NbNiO6V in P1, #1 | hybrid DFT (HSE06) | mean atomic volume: 12 A^3/atom
vacancy-ordered double perovskite Cl6Cs2Pt, external pressure of 1 GPa | TPSS | mean atomic volume: 30 A^3/atom [experiment: Cl6Cs2Pt (Fm-3m) at ambient pressure: volume 29.41 Å³/atom (diffraction)]
MgRh2Al in P4/mmm | DFT-PBEsol | mean atomic volume: 14 A^3/atom
Sn2Te6Zr in R-3, #148 | HSE06+D3(BJ) | mean atomic volume: 30 A^3/atom
As3Ga7Sb4 in R3m, #160 | PET-MAD-S 1.6+D3(BJ) (machine-learned potential) | mean atomic volume: 26 A^3/atom
Ag2Pt3 in P-3m1, #164 | SevenNet-l3i5 (machine-learned potential) | mean atomic volume: 16 A^3/atom
MgInNO in Pmc21 | MACE-MPA-0 (machine-learned potential) | mean atomic volume: 15 A^3/atom
Ag2BaCl8 in I422, #97 | DFT (r2SCAN) | mean atomic volume: 29 A^3/atom
KSSeY in C2/m, #12 | TM | mean atomic volume: 27 A^3/atom
Ta2NbAsP2 in Amm2, -2% uniaxial strain along [001] | DFT-PBEsol | mean atomic volume: 16 A^3/atom
CoRhTa10 in I4/mmm, #139 | vdW-DF2 | mean atomic volume: 18 A^3/atom
Bi3Ga4Sb in P-43m, #215 | PET-OMAD-S (machine-learned potential) | mean atomic volume: 31 A^3/atom
CuMn4Zr in F-43m, #216 | DFT (r2SCAN) | mean atomic volume: 13 A^3/atom
CuLi3 in Fm-3m, #225 | WC | mean atomic volume: 15 A^3/atom
AgSeTeY in R-3m, #166 | rMS-RPBEl | mean atomic volume: 27 A^3/atom
Ag3Al5 in Pmm2, #25 | DFT (r2SCAN) | mean atomic volume: 16 A^3/atom
TaNb3Mo3Pt in Pmmm | r2SCAN+D3(BJ)-ATM | mean atomic volume: 17 A^3/atom
PdSnZr in F-43m, #216 | hybrid DFT (HSE06) | mean atomic volume: 21 A^3/atom [experiment: volume 21.05 Å³/atom (diffraction)]
SrGaSb in P3m1 | DFT (r2SCAN) | mean atomic volume: 30 A^3/atom
AuTa in P4/mmm, #123 | PET-OMAD-S (machine-learned potential) | mean atomic volume: 17 A^3/atom
Zn2SSe in P-4m2, +1.6% biaxial strain in the (001) plane | LAK | mean atomic volume: 22 A^3/atom
AuPt2Zn3 in P4/mmm, #123 | DFT-PBEsol | mean atomic volume: 14 A^3/atom
Au2SbTe in Cm | hybrid DFT (HSE06) | mean atomic volume: 24 A^3/atom
SnGePb6 in P3m1 | DFT-PBEsol | mean atomic volume: 38 A^3/atom